Simulation summary

compound, space group, case, theory, remark, result, experiment
Si, Pm-3m, -, DFT (PBE), doubtful, average vF 13.24 10⁵ m/s, -
Ni2PdCoSi8, "Cm, No. 8", +1.6% biaxial strain parallel to (010), r2SCAN meta-GGA, doubtful, strain energy 5.874 meV/atom, -
ordered Ga0.75Al0.25P0.875As0.125, "P3m1, No. 156", -, r2SCAN meta-GGA, -, unit-cell parameter a 3.864 Å; lattice parameter c 25.48 Å; density ρ 3.851 g/cc; average nearest-neighbor distance 2.369 Å; d_min(P–first shell) 2.365 Å; longest P bond length in the first coordination shell 2.376 Å, -
SnO2, P42/nmc, -, PET-OMAD-S+D3(BJ) (machine-learned potential), -, V/N 11 Å^3/atom, SnO2 (P42/mnm): volume = 11.91 Å³/atom (diffraction)